Simulation summary

With MACE-MPA-0 (machine-learned potential), we obtain for Ni5PtFe2 [Cmmm, no. 65] a bulk modulus B0 of 215 GPa.
Calculations on LuBiAl2O6 [P4/mmm] (on the lattice of LuYAl2O6) with DFT-PBE yield a mean nearest-neighbour (NN) spacing of 1.994 Å and an average distance from the Bi site to its 12 nearest neighbors of 2.634 Å.
With DFT-PBEsol, we obtain for 3C-GeC (+3% biaxial strain parallel to (001)) an average high-frequency dielectric constant of 8.296, a long-wavelength refractive index n∞ averaged over polarisation directions of 2.880 and a birefringence (ne − no) of -0.077.
With r2SCAN+D3(BJ), we obtain for ZnMgSe2 [R3m, no. 160] (remark: doubtful: it includes the strain energy of another functional's geometry) a formation energy of -1.13 eV/atom.
With DFT-PBE, we obtain for WNb3O8 [C2/m, no. 12] (-0.75% uniaxial strain parallel to [010]) (remark: doubtful: the average over energy may be far from the value at the Fermi level itself, and can even change the other way) a near-Fermi-level density of states (DOS, window half-width ≈ 0.4 eV) of 0.450 states/eV per atom.
With DFT-PBEsol, we obtain for SiGe5N8 [Pm, no. 6] ((010) in-plane biaxial strain of -3%, no out-of-plane cell relaxation) a mean nearest-neighbour (NN) spacing of 1.775 Å, a minimum first-shell coordination distance d_min of Si of 1.700 Å and a longest Si bond length in the first coordination shell of 1.756 Å.
Calculations on an atomically thin sheet of BiSn2PCl2 with r2SCAN+SOC yield a calculated VBM–CBM gap of 0.54 eV.
Calculations on Al6Cu4NiRu [P2/m, no. 10] with DFT (LDA) yield a formation energy of -0.26 eV/atom.
Calculations on AlBN2 [P3m1] (-2% biaxial strain in the (0001) plane) with WC yield a mean atomic volume of 7.9 A^3/atom.
With WC, we obtain for MoWTi2Si4 [Pm, no. 6] a near-Fermi-level density of states (DOS, window half-width ≈ 0.2 eV) of 0.548 states/eV per atom.
Calculations on Zn2AuPd4Zr [R-3m, no. 166] (under 2.5 GPa) with DFT-PBEsol yield a near-Fermi-level density of states (DOS, window half-width ≈ 0.2 eV) of 0.555 states/eV per atom.
With DFT (LDA), we obtain for PtCoMn [I4mm, no. 107] a net spin moment of 0.00 Bohr magnetons per atom.
With DFT (LDA), we obtain for MnSi [P6_3/mmc, no. 194] (starting from the NiAs-type structure) a mean atomic volume of 11.0 A^3/atom. In the lab, MnSi (P213) shows a volume of 11.82 Å³/atom (diffraction).
With DFT-PBEsol, we obtain for PdPtCo2 [Pmmm, no. 47] ((001) in-plane biaxial strain of +1.5%, no out-of-plane cell relaxation) a mean nearest-neighbour (NN) spacing of 2.620 Å, a minimum first-shell coordination distance d_min of Pd of 2.641 Å and a longest Pd bond length in the first coordination shell of 2.679 Å.
Calculations on Al2LuLaO6 [R32, no. 155] (-2.4% biaxial strain parallel to (0001)) with DFT-PBE yield a total energy per atom referenced to zero strain of 18.79 meV atom⁻¹ and a mean in-plane stress (negative in compression) of -11.79 GPa.
With DFT (LDA), we obtain for Sn4Ni3Ru [R3, no. 146] a formation energy of -0.13 eV/atom.